Formula	Space group	System	Functional	Remark	Result	lab value
chalcopyrite copper gallium selenide	-	-	PET-OMat-S (machine-learned potential)	-	orientation-averaged phonon thermal conductivity at 300 K 6.045 W/(m K); in-plane (⊥ c) lattice thermal conductivity at 300 K 5.924 W/(m K); c-axis component of the lattice thermal conductivity tensor at 300 K 6.286 W/(m K); isotropic average of the lattice thermal conductivity tensor at 300 K in the absence of isotopic disorder 6.097 W/(m K)	-
BeZnSe2	P-4m2	-	PET-OMAD-S (machine-learned potential)	-	orientation-averaged phonon thermal conductivity at 300 K 23.51 W/(m K); in-plane (⊥ c) lattice thermal conductivity at 300 K 25.91 W/(m K); c-axis component of the lattice thermal conductivity tensor at 300 K 18.72 W/(m K); isotropic average of the lattice thermal conductivity tensor at 300 K in the absence of isotopic disorder 26.15 W/(m K)	-
Al2GaInN4	P3m1, no. 156	-	PET-MAD-S 1.6 (machine-learned potential)	-	orientation-averaged phonon thermal conductivity at 300 K 84.12 W/(m K); in-plane (⊥ c) lattice thermal conductivity at 300 K 103.7 W/(m K); c-axis component of the lattice thermal conductivity tensor at 300 K 45.04 W/(m K); isotropic average of the lattice thermal conductivity tensor at 300 K in the absence of isotopic disorder 87.50 W/(m K)	-
GaInSc2N4	R3m, no. 160	-	PET-OMat-S (machine-learned potential)	-	orientation-averaged phonon thermal conductivity at 300 K 3.488 W/(m K); in-plane (⊥ c) lattice thermal conductivity at 300 K 4.160 W/(m K); c-axis component of the lattice thermal conductivity tensor at 300 K 2.144 W/(m K); isotropic average of the lattice thermal conductivity tensor at 300 K in the absence of isotopic disorder 3.491 W/(m K)	-
tin(IV) sulfide	Fd-3m, no. 227	-	rVV10	doubtful	orientation-averaged phonon thermal conductivity at 300 K 4.694 W/(m K); isotropic average of the lattice thermal conductivity tensor at 300 K in the absence of isotopic disorder 4.759 W/(m K)	SnS2 (P-3m1): thermal conductivity = 3.45 W/(m K) (nanostructure, 16 nm, in the basal plane, 295 K, microfabricated thermoelectric measurement platform)
Cd2MgS3	I-4m2, no. 119	-	PET-OMAD-S (machine-learned potential)	-	orientation-averaged phonon thermal conductivity at 300 K 9.033 W/(m K); in-plane (⊥ c) lattice thermal conductivity at 300 K 9.725 W/(m K); isotropic average of the lattice thermal conductivity tensor at 300 K in the absence of isotopic disorder 9.285 W/(m K)	-
SnSiO4	Cmmm, no. 65	at p = 5 GPa	PET-OMat-S+D3(BJ) (machine-learned potential)	-	orientation-averaged phonon thermal conductivity at 300 K 32.43 W/(m K); isotropic average of the lattice thermal conductivity tensor at 300 K in the absence of isotopic disorder 33.84 W/(m K)	-
ZnHg3S4	P-43m, no. 215	-	PBEsol	doubtful	orientation-averaged phonon thermal conductivity at 300 K 1.289 W/(m K); isotropic average of the lattice thermal conductivity tensor at 300 K in the absence of isotopic disorder 1.297 W/(m K)	-